Calculated properties

PBE+D3 run on zinc-blende GaSb (space group F-43m) finished: a-axis length = 6.129 Å; vs observed: a = 6.096 Å (300 K)
PET-OMat, Reuss's bound at 300 K, on a structure that the potential relaxed and DFT didn't run on rock-salt CaTe (space group Fm-3m) finished: bulk modulus = 34 GPa; vs observed: bulk modulus = 41.8 GPa (rocksalt)
r2SCAN0 run on BaMnO3 (space group P63mc) finished: ΔEf = -2.5 eV atom⁻¹
DFT (r2SCAN) run on PbAlO4B (space group Pnma) finished: c66 = 61.9 GPa
BLYP run on zinc-blende BP finished: longitudinal sound velocity = 11.2 km/s, transverse acoustic velocity = 7.46 km/s, Debye temperature (ΘD) = 1054 K; vs observed: Debye temperature = 985 K
DFT (r2SCAN) run on PtPb (space group P63/mmc) finished: a-axis length = 4.324 Å, lattice constant c = 5.519 Å; vs observed: a = 4.26 Å (NiAs type)
HSEsol run on MnLiPO4 (space group Pnma) finished: εs = 9
RPBE run on Ce2O3 (space group P-3m1) finished: net magnetic moment μ = 0.4 μB per atom
revTPSS run on xenotime HoPO4 finished: aggregate shear modulus = 64.2 GPa, E_iso = 168 GPa, Poisson's ratio of a randomly oriented polycrystal = 0.308, c11 = 270 GPa, c12 = 29.3 GPa, c13 = 97.1 GPa; vs observed: Young's modulus = 170 GPa (polycrystal, 98% dense), Poisson's ratio = 0.299 (polycrystal, 98% dense)
DFT (r2SCAN) run on ZrLa2S5 (space group Pnma) finished: volume per atom = 22 A^3/atom; vs observed: volume = 21.71 Å³/atom (100 K, diffraction)
r2SCAN, corrected for spin-orbit coupling run on HgF (space group I4/mmm) finished: ΔEf = -1.3 eV atom⁻¹; vs observed: formation enthalpy = -485 kJ/mol for Hg2F2 (298 K)
vdW-DF-cx run on α-ZrSi (space group Pnma) finished: volume per atom = 17 A^3/atom; vs observed: volume = 17.41 Å³/atom (diffraction)